Simulation summary

Calculations on the (111) surface of L12 Fe3Pt in Pm-3m (8.5 Å film) with PBE (remark: doubtful) yield a net magnetic moment of 2.2 μB per atom.
With PBEsol, we obtain for a sulfur-for-nitrogen substitution (S_N) (site 3 of 4) in trigonal ordered Ga0.75Al0.25N in P3m1 (1 in 16) (remark: doubtful: it includes the strain energy of another functional's geometry) a substitution energy of 2.6 eV.
Calculations on a neutral O vacancy (site 2 of 2) in SiO2 in Pna21 (24-atom cell, Si-rich) with PBE yield a formation energy of 0.9 eV.
With r2SCAN, we obtain for an antimony-for-silicon substitution (Sb_Si) in monoclinic CO6Si2 in C2 (12.5% Sb) a net spin moment of the cell of 1 μB and a largest spin moment on one atom of 0.180 μB.
Calculations on the (11-20) face of trigonal BaHSiTl in P3m1 (9.0 Å film) with PBEsol yield a distance between the film's outermost nuclei of 9.294 Å and a shortest distance between two atoms of 1.844 Å.
Calculations on rhombohedral ordered In0.5Al0.5Sb in R3m with PBE0@PBE yield a calculated smallest direct gap of 1.384 eV.
With HSE03, we obtain for the (100) face of tetragonal strontium gallium tantalate (Sr2GaTaO6) in I4/m (5.5 Å film) a calculated smallest direct gap of 4.592 eV.
Calculations on InGa2Al3As2P4 in Cm with LDA (remark: doubtful: it includes the strain energy of another functional's geometry) yield an energy of mixing from InGa2Al3As6 and InGa2Al3P6 in the Cm structure of 1.427 meV/atom.
Calculations on tetragonal CaF8MgSr2 in I4/mmm with GW (G₀W₀@PBE) yield a calculated band gap of 9.5 eV.
Calculations on a sheet of PbZnO2 in P4mm (3 layers) with HSE06 yield a calculated band gap of 1.6 eV.
Calculations on an ultrathin sheet of Br3ClCr4O4 with r2SCAN (remark: doubtful) yield an ionization potential of 6.0 eV.
Calculations on monoclinic NbSSe in Cm with PBE (remark: doubtful: it includes the strain energy of another functional's geometry) yield a formation energy of -0.9 eV per atom.
Calculations on the (110) surface of Cd3Se2Te in Cmc21 (8.7 Å film) with r2SCAN yield a surface energy of 0.3 J/m².
With vdW-DF-cx, we obtain for a neutral Nb vacancy in TaNb2Al9 in Immm (36-atom cell) a density of states within about 0.4 eV of the Fermi level of 0.219 states/eV per atom.
Measurements on bulk CdCl2 (R-3m) find a band gap of 6.4 eV (single crystal, near-normal-incidence reflectance). With HSE06, we obtain for the (001) face of orthorhombic cadmium chloride (CdCl2) in Pnnm (3.9 Å film) a calculated smallest direct gap of 4.677 eV.
With PBEsol, we obtain for the (111) face of vacancy-ordered double perovskite cesium hexachlorotitanate (17.6 Å film) an ionization potential of 6.6 eV.
Calculations on an ultrathin sheet of tin monosulfide (SnS) with HSE06 yield an ionization potential of 5.0 eV.
With PET-OMat-S (machine-learned potential), we obtain for the (110) face of zinc blende cadmium selenide (8.6 Å film) a surface energy of 0.3 J/m².
With r2SCAN, we obtain for a neutral antimony vacancy (V_Sb) in monoclinic Al2AsGaSb2 in Cm (30-atom cell) a net spin moment of the cell of 0.997 μB and a largest spin moment on one atom of 0.198 μB.
Calculations on an ultrathin sheet of hexagonal MoSeTe in P63mc (2 layers) with rev-vdW-DF2 yield a mean distance to the nearest neighbour of 2.611 Å, a height between the outermost atoms of 10.31 Å and a mean spacing of the layers of 6.818 Å.
With PBE, we obtain for the (11-20) face of hexagonal tantalum monosulfide (TaS) in P-6m2 (9.8 Å film) a work function of 4.0 eV.
Calculations on a neutral hafnium-on-zirconium antisite (Hf_Zr) in trigonal Hf2Se6Zr in P-3m1 (36-atom cell) with PBE+D3(BJ) yield a mean outward shift of the defect site's first shell of neighbours of -0.017 Å and a largest shift of a host atom of 0.018 Å.
With HSE06@PBE, we obtain for a sheet of AgP2SbSe6 in C2 (2 layers) an ionization potential of 5.7 eV.
Calculations on a neutral cadmium interstitial (Cd_i) in rock salt cadmium sulfide in Fm-3m (32-atom cell, S-rich) with PBE (remark: doubtful: it includes the strain energy of another functional's geometry) yield a formation energy of 3.8 eV.
With PBEsol+D3(BJ), we obtain for the (010) face of orthorhombic Cd3SeTe2 in Imm2 (6.7 Å film) (remark: doubtful: it includes the strain energy of another functional's geometry) a surface energy of 0.6 J/m².
Calculations on Ti substituting for Zr in Zr2CN in R-3m (1 in 14) with r2SCAN yield a density of states within about 0.4 eV of the Fermi level of 0.249 states/eV per atom.
With PBE, we obtain for the (11-20) surface of Sn4C3Ge in R3m (5.7 Å film) a mean distance to the nearest neighbour of 2.050 Å, a distance between the film's outermost nuclei of 4.360 Å and a shortest distance between two atoms of 1.302 Å.
Calculations on tetragonal ordered Mo2.5W0.5Re in P-4m2 with PBEsol yield a volume of 15 Å³ per atom.
With PBEsol, we obtain for the (11-20) face of rhombohedral AsCd2Cl in R3m (8.8 Å film) an electron affinity of 4.4 eV.
Calculations on a neutral tellurium vacancy (V_Te) (next to 2 In and 1 Sb) in a sheet of InSbTe3 (20-atom cell) with PBE (remark: doubtful) yield a work function of 4.6 eV.
Calculations on the (11-20) face of trigonal As2CaGaLi in P3m1 (8.3 Å film) with HSE06 yield an ionization potential of 4.5 eV.
Calculations on tetragonal IrScSi3 in I4mm with MACE-MPA-0 (machine-learned potential) yield a formation energy of -0.6 eV per atom.